DFT results

formula; space group; system; functional; remark; result; experimental value
KCaWNbO6; No. 216; P = 10 GPa; PBE; -; mean density of states in a window of roughly ±0.2 eV centred on EF 0.229 states/eV per atom; -
NaCd; No. 59; -; PBEsol; -; mean density of states in a window of roughly ±0.2 eV centred on EF 0.388 states/eV per atom; -
Cr2Au; I4/mmm; on the lattice of Cr2Tl; PBE; -; "mean density of states in a window of roughly ±0.2 eV centred on EF 1.330 states/eV per atom; mean Fermi speed 2.553 10⁵ m/s"; -
MnCo3Ni; No. 160; P = 4 GPa; AM05; -; "mean density of states in a window of roughly ±0.2 eV centred on EF 1.372 states/eV per atom; degree of spin polarisation around EF -18.92 %; maximum site-projected spin moment 1.504 Bohr magnetons"; -
NiFe2Co; I4/mmm; -; PW91; -; "mean density of states in a window of roughly ±0.2 eV centred on EF 1.099 states/eV per atom; mean Fermi speed 2.683 10⁵ m/s; degree of spin polarisation around EF -28.99 %; maximum site-projected spin moment 2.527 Bohr magnetons"; -
Au3CdSn; No. 156; [11-20], [0001] shear strain component = +1.2%; PBEsol; -; "mean density of states in a window of roughly ±0.2 eV centred on EF 0.287 states/eV per atom; E_strained − E_unstrained 0.240 meV atom⁻¹; τ_shear 0.312 GPa"; -
CoPd; No. 187; -; PBEsol; -; "mean density of states in a window of roughly ±0.2 eV centred on EF 0.988 states/eV per atom; mean Fermi speed 3.447 10⁵ m/s; degree of spin polarisation around EF -73.14 %; maximum site-projected spin moment 1.962 Bohr magnetons"; CoPd (alloy, Fm-3m): ordered moment 2 μB (for Co, neutron diffuse scattering)
MoReS3Se; No. 156; +1.5% equibiaxial strain in (0001), other strain components zero; LDA; -; mean density of states in a window of roughly ±0.2 eV centred on EF 0.477 states/eV per atom; -
MnCoPd3Ni3; No. 115; -1.5% (100) biaxial strain; PW91; -; "mean density of states in a window of roughly ±0.2 eV centred on EF 1.048 states/eV per atom; degree of spin polarisation around EF -61.14 %; maximum site-projected spin moment 3.466 Bohr magnetons"; -
NbMoN2; No. 164; -3% uniaxial deformation along [0001]; PBE; -; mean density of states in a window of roughly ±0.2 eV centred on EF 0.382 states/eV per atom; -
YF; -; sheet; r²SCAN; -; mean density of states in a window of roughly ±0.2 eV centred on EF 1.577 states/eV per atom; -
WHfSe4; -; sheet; PBE; -; mean density of states in a window of roughly ±0.2 eV centred on EF 0.525 states/eV per atom; -
CuCo2CrO4; No. 12; +0.5% (001) biaxial strain; LDA; -; "mean density of states in a window of roughly ±0.2 eV centred on EF 0.292 states/eV per atom; degree of spin polarisation around EF 6.87 %; maximum site-projected spin moment 3.392 Bohr magnetons"; -
GeScInTe4; No. 119; -; LDA; -; mean density of states in a window of roughly ±0.2 eV centred on EF 0.392 states/eV per atom; -
Mn3SnC; No. 221; -; r²SCAN; -; "mean density of states in a window of roughly ±0.2 eV centred on EF 0.579 states/eV per atom; degree of spin polarisation around EF -14.57 %; maximum site-projected spin moment 3.635 Bohr magnetons"; ordered moment 2.4 μB (cubic antiperovskite, powder, for Mn, neutron diffraction)
Cd2SeTe; R-3m; -; r²SCAN; -; "mean density of states in a window of roughly ±0.2 eV centred on EF 0.244 states/eV per atom; mean Fermi speed 4.031 10⁵ m/s"; -
Hf2VCN2; Immm; -1.2% biaxial strain in the (001) plane; PBE; doubtful; "mean density of states in a window of roughly ±0.2 eV centred on EF 0.441 states/eV per atom; E_strained − E_unstrained 5.863 meV atom⁻¹; average in-plane stress (tensile positive) -7.012 GPa"; -
LuNi2 Laves phase; Fd-3m; +1.6% uniaxial strain along [001], other dimensions held; r²SCAN; -; mean density of states in a window of roughly ±0.2 eV centred on EF 0.633 states/eV per atom; -
SnBiF; P-6m2; on the lattice of SnSbF; r²SCAN; -; "mean density of states in a window of roughly ±0.2 eV centred on EF 0.403 states/eV per atom; mean Fermi speed 8.299 10⁵ m/s"; -
FePd3; No. 123; lattice parameters set to FeCo3 values; r²SCAN; -; "mean density of states in a window of roughly ±0.2 eV centred on EF 0.497 states/eV per atom; mean Fermi speed 6.635 10⁵ m/s; degree of spin polarisation around EF -28.16 %; maximum site-projected spin moment 2.952 Bohr magnetons"; unstrained FePd3 (ordered, Pm-3m): ordered moment 3.1 μB (for Fe)
TiFe; Pm-3m; +1.2% biaxial strain in the (001) plane; PBEsol; -; "mean density of states in a window of roughly ±0.2 eV centred on EF 0.301 states/eV per atom; mean Fermi speed 4.496 10⁵ m/s; E_strained − E_unstrained 5.246 meV atom⁻¹; average in-plane stress (tensile positive) 5.517 GPa"; -
BaSrZr2Te6; No. 187; -; PBE; -; mean density of states in a window of roughly ±0.2 eV centred on EF 0.407 states/eV per atom; -
ZrWC2; R-3m; -; PBEsol; -; "mean density of states in a window of roughly ±0.2 eV centred on EF 0.285 states/eV per atom; mean Fermi speed 5.994 10⁵ m/s"; -
AlP; No. 187; -; LAK; -; "mean density of states in a window of roughly ±0.2 eV centred on EF 0.245 states/eV per atom; mean Fermi speed 13.24 10⁵ m/s; energy relative to wurtzite 736.7 meV atom⁻¹"; -
TaVC2; R-3m; -; PBEsol; -; "mean density of states in a window of roughly ±0.2 eV centred on EF 0.406 states/eV per atom; mean Fermi speed 4.937 10⁵ m/s; unscreened plasma energy averaged over polarisation directions 5.372 eV; ωp (basal plane) 5.601 eV; ħω_p,c 4.882 eV; direction-averaged ρλ 9.341 10⁻¹⁶ Ω m²"; -
Mo2Ru2CN3; No. 156; P = 8 GPa; r²SCAN; -; mean density of states in a window of roughly ±0.2 eV centred on EF 0.786 states/eV per atom; -
LaRu3Si2; No. 191; -; LAK; -; mean density of states in a window of roughly ±0.2 eV centred on EF 0.772 states/eV per atom; -
ScCu2; I4/mmm; at 10 GPa; LDA; -; "mean density of states in a window of roughly ±0.2 eV centred on EF 0.373 states/eV per atom; mean Fermi speed 5.107 10⁵ m/s"; -
PtSeS; No. 164; -; LDA; doubtful; mean density of states in a window of roughly ±0.2 eV centred on EF 0.199 states/eV per atom; -
NbSe2; -; sheet; PBEsol; -; mean density of states in a window of roughly ±0.2 eV centred on EF 0.902 states/eV per atom; -
Pt2Si; No. 189; +3.6% uniaxial deformation along [0001]; r2SCAN+rVV10; -; "mean density of states in a window of roughly ±0.2 eV centred on EF 0.204 states/eV per atom; E_strained − E_unstrained 7.090 meV atom⁻¹; uniaxial tensile stress (negative in compression) 4.351 GPa"; -
WMo2; No. 69; -; PW91; -; "mean density of states in a window of roughly ±0.2 eV centred on EF 0.554 states/eV per atom; mean Fermi speed 7.559 10⁵ m/s"; -